Calculated properties

Within PET-OMAD-S+D3(BJ) (machine-learned potential), Cd2ZnTe3 in I-4m2 (uniaxially strained by -2% along [001]) is found to have a lowest optical phonon at the zone centre (negative if imaginary) of 32.76 cm⁻¹.
YTi2Si2 in P-3m1 was studied in PET-OMat-S (machine-learned potential), where its elastic constant C44 equals 47.77 GPa.
Within PBEsol, ScBi2GaO6 in R-3 (ε_biax = -1% in the (0001) plane) is found to have a strain normal to the (0001) plane of 0.545 %.
Within PBEsol, CaMoO3 in Cmcm (ε_biax = -3% in the (001) plane) is found to have a density of states within about 0.2 eV of the Fermi level of 0.409 states/eV per atom and a mean in-plane stress, positive in tension of -12.07 GPa.
Within LAK, rutile SnO2 is found to have a mean electron effective mass of 0.22 m_e. Experiment gives SnO2 (P42/mnm) an electron mass of 0.3 m_e (density-of-states).
Within r2SCAN+D3(BJ), Hf2ZrSe4Te2 in P3m1 (+2% biaxial strain in the (0001) plane) is found to have a lattice constant a of 3.892 Å, a lattice constant c of 19.01 Å, a density of 6.788 g/cm³, a mean distance to the nearest neighbour of 2.757 Å, a shortest distance from Te to its first shell of neighbours of 2.863 Å and a longest distance from Te to its first shell of neighbours of 2.864 Å.
Within PBEsol, a sheet of SnSeTe (remark: doubtful) is found to have a work function of 5.41 eV.
Within PBEsol, β-Cu2HgI4 in I-42m is found to have a hole mass (harmonic mean over directions) of 0.366 m_e.
PbSrZrSnO6 in F-43m (in the BaSrZrSnO6 lattice) was studied in r2SCAN, where its mean distance to the nearest neighbour equals 2.229 Å and its mean distance from the Pb site to its 12 nearest neighbours equals 2.924 Å.
Ba3ZrTi2O9 in P4mm was studied in MACE-MPA-0+D3(BJ) (machine-learned potential), where its formation energy equals -3.35 eV/atom.
Within PBE, LaCo2Ga2 in P4/nmm is found to have a net magnetic moment of 0.00 μB/atom.
LaTaO4 in P-4m2 was studied in SevenNet-0 (machine-learned potential) (remark: without LO-TO splitting), where its highest zone-center phonon frequency equals 662 cm-1. When LaTaO4 (P21/c) is measured, the highest zone-centre phonon is 832 cm⁻¹ (polycrystal, 97.5% dense, infrared reflectivity fit).
Within HSE06, BN in F-43m (uniaxially strained by -1.2% along [110]) is found to have a calculated smallest direct gap of 10.39 eV. Measurements on BN (hexagonal (layered), P63/mmc) find a smallest direct gap of 6.42 eV (film, 300 K, photocurrent excitation spectroscopy).
VMoN2 in P-3m1 was studied in PBEsol, where its density of states within about 0.2 eV of the Fermi level equals 0.483 states/eV per atom and its mean Fermi velocity equals 4.873 10⁵ m/s.
Within rev-vdW-DF2, InBNAs in P3m1 (0.5 GPa) is found to have a volume of 14.7 Å³/atom.
A free-standing 2D crystal of HfSnS4 was studied in PBE, where its ionization energy equals 6.62 eV.
Within PBEsol, Pd3PtSe4S4 in P-1 (ε_biax = +3% in the (001) plane) is found to have a calculated band gap of 0.00 eV.
B2 CsBr (4 GPa) was studied in GW (G₀W₀@PBE), where its calculated smallest direct gap equals 6.682 eV. In experiments on CsBr (Pm-3m) at ambient pressure, the band gap is 7.18 eV.
Ge5SiP6 in Cm was studied in LDA (remark: doubtful: the gap is so narrow that the bands may be inverted), where its hole mass (harmonic mean over directions) equals 0.257 m_e.
HfWCSn in R3m was studied in PBEsol, where its volume equals 15.8 Å³/atom.
matlockite PbFCl (1 GPa) was studied in HSE06@PBE, where its calculated band gap equals 4.45 eV. In experiments on PbFCl (P4/nmm) at ambient pressure, the band gap is 5.2 eV (single crystal, reflection spectroscopy).
rutile HfO2 was studied in LDA, where its density equals 9.567 g/cm³, its mean distance to the nearest neighbour equals 2.065 Å, its lattice constant a equals 4.789 Å, its lattice constant c equals 3.186 Å and its mean distance from the Hf site to its 6 nearest neighbours equals 2.068 Å. In the lab, HfO2 (phase not stated) shows a density of 10.2 g/cm³.
Within PET-MAD-S 1.6 (machine-learned potential), IrRh in Pmmm (uniaxially strained by -0.5% along [001]) is found to have a volume of 14.0 Å³/atom.
LuMn6Al6 in Immm was studied in PBE, where its largest spin moment on one atom equals 1.780 μB.
Within PBEsol, Nb3Ga2 in P4/mbm is found to have a volume of 16.4 Å³/atom. When it is measured, the volume is 16.77 Å³/atom (diffraction).
TiMoHf2 in Fm-3m was studied in PBE (remark: doubtful; without LO-TO splitting), where its highest zone-center phonon frequency equals 190 cm-1.
Within r2SCAN, wurtzite GaAs in P6_3mc is found to have a volume of 22.7 Å³/atom. In the lab, GaAs (F-43m) shows a volume of 22.59 Å³/atom (diffraction).
SnSi2Ge3 in Imm2 (+2.4% biaxial strain in the (001) plane) was studied in MACE-MPA-0 (machine-learned potential) (remark: without LO-TO splitting), where its highest zone-center phonon frequency equals 280 cm-1.
Ga2AlP2Sb in Imm2 (ε_biax = -2.25% in the (001) plane) was studied in HSE06+D3(BJ), where its calculated band gap equals 1.39 eV.
Within PBEsol, TiCO4 in Cmmm (in the TiSiO4 lattice) is found to have a mean distance to the nearest neighbour of 1.794 Å and a mean distance from the C site to its 6 nearest neighbours of 1.767 Å.
Within LDA, GaSbSTe2 in R3m is found to have a formation energy of -0.23 eV/atom.
Fe3Co2Mn in P-3m1 (+2% biaxial strain in the (10-10) plane) was studied in LDA, where its net magnetic moment equals 2.07 μB/atom.